Computed values

crystal & space group & case & functional & volume [Å3/atom] & experiment \\
\hline
orthorhombic Co-Au-In-Bi compound CoAuInBi & Pmn21 & - & PET-OMAD-S (machine-learned potential) & 19.9 & - \\
zinc-blende AlN & - & +1.5% axial strain in the [111] direction & PET-OMat-S (machine-learned potential) & 10.8 & unstrained AlN (P63mc): volume = 10.43 Å³/atom (diffraction) \\
2H-CuInO2 & P63/mmc & - & GGA-PBEsol & 13.6 & CuInO2 (R-3m): volume = 13.60 Å³/atom (diffraction) \\
rhombohedral LiTi2Cr6O13 (lithium titanium chromium oxide) & R-3 & - & PBE+U & 11.3 & - \\
rhombohedral In5P2As3 & R3m & - & PBE+D3 & 28.0 & - \\
rhombohedral Hg5SeTe4 & R3m & - & GGA-PBEsol & 33.5 & - \\
orthorhombic Ta-Mo-Co compound Ta2Mo3Co3 & Amm2 & external pressure of 5 GPa & GGA-PBE & 14.2 & - \\
trigonal AgCu2Sb2 (silver copper antimonide) & P-3m1 & external pressure of 2 GPa & GGA-PBE & 19.3 & - \\
Mg5STe4 & I4/mmm & - & vdW-DF-C09 & 24.7 & - \\
LiNbO3-type LiTaO3 & - & - & GGA-PBEsol & 10.5 & volume = 10.56 Å³/atom (diffraction) \\
AgI & Fm-3m & - & PBE+D3(BJ)+SOC & 27.4 & AgI (P6mm): volume = 34.45 Å³/atom (diffraction) \\
KCl (potassium chloride) & - & - & CHGNet 0.3.0+D3(BJ) (machine-learned potential) & 30.8 & volume = 31.15 Å³/atom (diffraction) \\
Cd3B2Pb3C2 & P-6m2 & at 16 GPa & GGA-PBE & 17.0 & - \\
RuNi & P4/mmm & -1.5% uniaxial strain along [100] & GGA-PBEsol & 11.9 & - \\
monoclinic CoNi3GeSi3 & Pm & -1.2% (001) biaxial strain & LDA & 11.6 & - \\
rhombohedral InGaPAs & R3m & - & PET-OMat-S (machine-learned potential) & 25.1 & - \\
orthorhombic Ti2TaVO8 (titanium tantalum vanadium oxide) & Pmm2 & - & GGA-PBEsol & 17.1 & - \\
orthorhombic Nb-Mo-Ru-Co compound NbMoRuCo & Pmmm & -1.2% (001) biaxial strain & GGA-PBE & 14.3 & - \\
CuZnO2 & P4mm & - & LDA & 11.1 & - \\
hexagonal Ta2Al3C4 (tantalum aluminum carbide) & P63/mmc & +1% (11-20) biaxial strain & GGA-PBEsol & 11.2 & - \\
rhombohedral In2Al5P7 (indium aluminum phosphide) & R3m & - & GGA-PBEsol & 21.8 & - \\
L10 PtFe & - & external pressure of 6 GPa & MEAM (force field) & 12.8 & PtFe (P4/mmm) at ambient pressure: volume = 13.70 Å³/atom (diffraction) \\
monoclinic ZrS2 (zirconium sulfide) & P21/c & +1.6% (010) biaxial strain & PET-OMAD-S (machine-learned potential) & 20.2 & - \\
Ga2NP & P3m1 & +1% biaxial strain in the (0001) plane & GGA-PBE & 16.4 & - \\